{"compound": "Sc3TiS4", "space_group": "Pm-3m, No. 221", "method": "DFT-r2SCAN", "volume per atom [Å³/atom]": 17.4}
{"compound": "LiCuO2", "space_group": "P41212, No. 92", "method": "r2SCAN+rVV10", "ε_s": 16.7}
{"compound": "Li2RuSi", "space_group": "P4/nmm, No. 129", "method": "DFT-r2SCAN", "mass per unit volume [g cm⁻³]": 4.55, "signed distance to the hull of all other phases (positive above) [meV atom⁻¹]": -72, "energy of cohesion [eV per atom]": 3.99, "DOS at E_F [per eV per atom]": 0.26}
{"compound": "CsCl-type ScIr", "method": "DFT-r2SCAN", "magnetization M [μB per atom]": 0.00}
{"compound": "LaIrP", "space_group": "I41md, No. 109", "method": "DFT-r2SCAN", "mass per unit volume [g cm⁻³]": 9.71, "energy of cohesion [eV per atom]": 6.14, "DOS at E_F [per eV per atom]": 0.53}
{"compound": "NiAs-type ScTe", "method": "linear response in PBEsol", "electron-phonon coupling parameter λ_el-ph": 0.37}
{"compound": "K3BAs2", "space_group": "C2/c, No. 15", "method": "DFT-HSE06", "calculated minimum direct energy gap [eV]": 2.40}
{"compound": "NbS2Cl2", "space_group": "C2/m, No. 12", "method": "r2SCAN+rVV10", "calculated Kane energy at the minimum direct band gap [eV]": 0.00}
{"compound": "KZnP", "space_group": "P-6m2", "method": "DFT-r2SCAN", "volume per atom [Å³/atom]": 24.3, "observed": "KZnP (P63/mmc): volume 24.48 Å³/atom (diffraction)"}
{"compound": "CaAg2Si2", "space_group": "I4/mmm", "method": "DFT-r2SCAN", "spin polarization P of the electric current (P < 0 for minority spin) [%]": 0.0}
{"compound": "K2MoO4", "space_group": "C2/m, No. 12", "method": "r2SCAN+rVV10", "volume per atom [Å³/atom]": 17.6, "observed": "volume 18.21 Å³/atom (diffraction)"}
{"compound": "KNa2Bi", "space_group": "Fm-3m", "method": "DFT-HSE06", "calculated minimum direct energy gap [eV]": 0.53}